First-principles data

Q: What does GGA-PBEsol give for FeAs2 (space group Pnnm)?
A: The atomic volume is 14.7 Å^3/atom.
Experimentally, it has a volume of 15.24 Å³/atom (diffraction).

Task: estimate the r2SCAN+rVV10 result for a 2D slab of B2CS.
Answer: electron effective mass 0.46 m0

Q: What does MS2 give for an indium-for-silicon substitution (In_Si) in Mo3Si (space group No. 225) (1/8 substitution) (remark: doubtful: it includes the strain energy of another functional's geometry)?
A: The substitution energy is 1.72 eV.

Q: What does optB88-vdW give for the (311) surface of Ru (space group Fm-3m) (11.5 Å film)?
A: The calculated E_gap is 0.00 eV.
Experiment gives bulk Ru (hexagonal, P63/mmc) a band gap of 0 eV (a metal, no gap).